Simulation summary

| Formula | Space group | Case | Theory | Remark | Volume [Å³/atom] | expt. |
|---|---|---|---|---|---|---|
| B2 RuTi | Pm-3m, no. 221 | - | AM05 | - | 14.1 | volume = 14.42 Å³/atom (diffraction) |
| MoPt5Cu4 | P4/mmm | - | hybrid DFT (HSE06) | - | 13.9 | - |
| In3PAsSb | Pm, no. 6 | -2.4% [100] uniaxial strain | DFT-PBEsol | - | 29.0 | - |
| ZnCd4S5 | I-4m2, no. 119 | - | PET-MAD-S 1.6+D3(BJ) (machine-learned potential) | - | 23.7 | - |
| Al3InNAs3 | P3m1, no. 156 | - | GFN1-xTB (tight binding) | - | 20.1 | - |
| ZnCu2GeS4 | Aem2, no. 39 | - | DFT-PBEsol | - | 18.2 | - |
| Cu2ZnGeSe4 | I-4 | - | hybrid DFT (HSE06) | - | 22.1 | Cu2ZnGeSe4 (I-42m): volume = 21.73 Å³/atom (diffraction) |
| Cd2Be2SeTe3 | P3m1 | - | SevenNet-l3i5 (machine-learned potential) | - | 28.0 | - |
| AgAuSc2 | Pmma, no. 51 | - | PET-OMAD-S (machine-learned potential) | - | 19.5 | - |
| PuGe3 | Pm-3m, no. 221 | - | MACE-MPA-0 (machine-learned potential) | not the ground state | 19.5 | - |
| C5H5NO3S | P2_1/c, no. 14 | 6 GPa | HSE06+D3(BJ) | - | 8.0 | C5H5NO3S (P21/c) at ambient pressure: volume = 10.26 Å³/atom (298 K, diffraction) |
| Mg2PN3 | Cmc21 | -2.4% biaxial strain in the (100) plane | MACE-MPA-0 (machine-learned potential) | - | 10.7 | unstrained Mg2PN3 (Cmc21): volume = 10.87 Å³/atom (diffraction) |
| CH6BF4N3 | R3m, no. 160 | - | HSE06+D3 | - | 9.0 | volume = 9.73 Å³/atom (diffraction) |
| Nb3TiS4Se4 | P3m1, no. 156 | 6 GPa | r²SCAN+D3(BJ) | - | 18.9 | - |
| CuSr2O2I | R-3m, no. 166 | ε_biax = -1.6% in the (0001) plane | DFT-PBEsol | - | 22.7 | - |
| Sc4As2Se3 | C2/m, no. 12 | +1.5% [010] uniaxial strain | MACE-MPA-0+D3(BJ) (machine-learned potential) | - | 21.8 | - |